DFT results

Zr4RuCu [Cmmm], -1% biaxial strain in the (100) plane by HSE (remark: without LO-TO splitting) => top optical phonon 242 cm-1
Na2Pb2Se3 [C2/m] by r²SCAN (remark: without LO-TO splitting) => top optical phonon 205 cm-1
ordered LiMg0.5Hg0.5As [P-4m2] by PET-OMAD-S (machine-learned potential) (remark: without LO-TO splitting) => top optical phonon 354 cm-1
TiW2N3 [R32] by DFT-LDA => density of states within about 0.4 eV of the Fermi level 0.330 states/eV per atom
MoRu3Si2 [P4/mmm] by DFT-LDA => lowest optical phonon at the zone centre (negative if imaginary) 90.74 cm⁻¹
sinoite (Si2N2O), +3% biaxial strain in the (001) plane by PET-OMAD-S (machine-learned potential) => volume 12.6 Å³/atom; vs experiment: unstrained Si2N2O (Cmc21): volume 11.81 Å³/atom (diffraction)
GaNbO4 [I-4] by r2SCAN+rVV10 => volume 23.6 Å³/atom; vs experiment: GaNbO4 (C2): volume 12.59 Å³/atom (diffraction)
RbYO2 [P63/mmc], on the lattice of CsYO2 by r²SCAN => mean distance to the nearest neighbour 2.522 Å, mean distance from the Rb site to its 6 nearest neighbours 3.046 Å
Rb2NaAgTiSe4 [C222] by DFT-LDA => hole mass (harmonic mean over directions) 0.788 m_e
ordered Sn0.5Si2.5As4 [Pm] by r²SCAN => volume 24.0 Å³/atom
La3Si2N3O4 [I-4m2] by r²SCAN => mean electron mass 0.51 m_e
Rb4IBr3F4 [Amm2] by GGA-PBEsol => longitudinal speed of sound in a polycrystal 2.772 km/s, transverse speed of sound in a polycrystal 1.375 km/s, elastic Debye temperature 152.9 K
LaNi3Cu2 [Cmmm] by SG4 => volume 14.2 Å³/atom
ScMo5 [C2/m] by HSEsol => density of states within about 0.2 eV of the Fermi level 0.535 states/eV per atom
MgAgP [P4/nmm] by GGA-PBEsol => energy of formation -0.31 eV/atom
Au3AsTe4 [I-42m] by r²SCAN => volume 30.7 Å³/atom
InAlNSb [P3m1] by r2SCAN+SOC (remark: doubtful) => density of states within about 0.2 eV of the Fermi level 0.148 states/eV per atom
Ir3Au [R-3m] by GGA-PBEsol (remark: without LO-TO splitting) => top optical phonon 206 cm-1
ZrTa2AlC2 [P63/mmc] by MS2 => theoretical band gap 0.00 eV
RbCuS [I4/mmm], started as I-4m2 by r2SCAN+D4 => energy of formation -0.82 eV/atom
ordered PtI0.5Br1.5 [P1], -3% biaxial strain in the (001) plane by r²SCAN => lowest optical phonon at the zone centre (negative if imaginary) 32.87 cm⁻¹, mean electronic relative permittivity 6.439, long-wavelength refractive index (mean over directions) 2.538
ScNi3B2 [P6/mmm] by r2SCAN+rVV10 => volume 10.2 Å³/atom
Zn4InGaO7 [P63/mmc], +1.2% biaxial strain in the (0001) plane by DD-r2SCANH => theoretical smallest direct gap 3.698 eV
Ti3Pt [Pm-3n], +3% shear strain between [001] and [110] by r²SCAN => mean distance to the nearest neighbour 2.577 Å, shortest distance from Ti to its first shell of neighbours 2.511 Å, longest distance from Ti to its first shell of neighbours 3.110 Å